First-principles data

[vdW-DF3-opt2] Hg3ZnSe4 (R3m): volume = 28.0 Å³ per atom
[DFT-HSE06] TaMo5 (Cmmm): density of states within about 0.2 eV of the Fermi energy = 0.398 states/eV per atom
[DFT-r2SCAN] Cu2In2STe2Se (P1): electron effective mass = 0.05 m_0
[Stillinger-Weber (force field)] HgZn4STe4 (R3m): lowest optical phonon frequency at Γ (imaginary shown as negative) = 30.44 1/cm
[DFT-PBEsol] ReAlB4 (P6/mmm): density of states within about 0.2 eV of the Fermi energy = 0.334 states/eV per atom, G_H = 107.5 GPa, E_Hill = 282.7 GPa, C11 = 569.7 GPa, C12 = 198.7 GPa, C13 = 76.34 GPa
[PET-OMat-S (machine-learned potential)] Ti6CN5 (P-3m1): G_H = 162.4 GPa, E_Hill = 405.4 GPa, C11 = 479.8 GPa, C12 = 156.4 GPa, C13 = 168.9 GPa, C33 = 462.7 GPa
[PET-MAD-S 1.6 (machine-learned potential)] zinc-blende CdTe, +0.5% uniaxial strain parallel to [111]: volume = 35.2 Å³ per atom; vs lab value: unstrained CdTe (F-43m): volume = 34.01 Å³/atom (diffraction)
[PET-OMat-S (machine-learned potential)] BaSrZn2Si2 (P-3m1): G_H = 33.93 GPa, E_Hill = 81.42 GPa, C11 = 103.3 GPa, C12 = 17.56 GPa, C13 = 24.90 GPa, C33 = 69.74 GPa
[AM05] WPtCu (P4/nmm), under biaxial strain of +2% in the (110) plane: density of states within about 0.2 eV of the Fermi energy = 0.452 states/eV per atom, total energy per atom referenced to zero strain = 8.331 meV atom⁻¹, mean biaxial stress (tension positive) = 4.590 GPa
[DFT-PBEsol] FeRu3Ga12 (Amm2), under biaxial strain of +1.2% in the (001) plane: lowest optical phonon frequency at Γ (imaginary shown as negative) = 62.49 1/cm
[DFT-r2SCAN] Ba2SrLaO4 (C2/m): mass density = 6.196 g cm⁻³, mean NN distance = 2.577 Å, a-axis lattice constant = 12.70 Å, cell parameter along the b axis = 3.741 Å, c lattice constant = 6.473 Å, lattice parameter β (conventional cell) = 99.96 °
[sX-LDA] TlSbF6 (C2/m), under biaxial strain of -1% in the (001) plane: calculated minimum direct band gap = 5.032 eV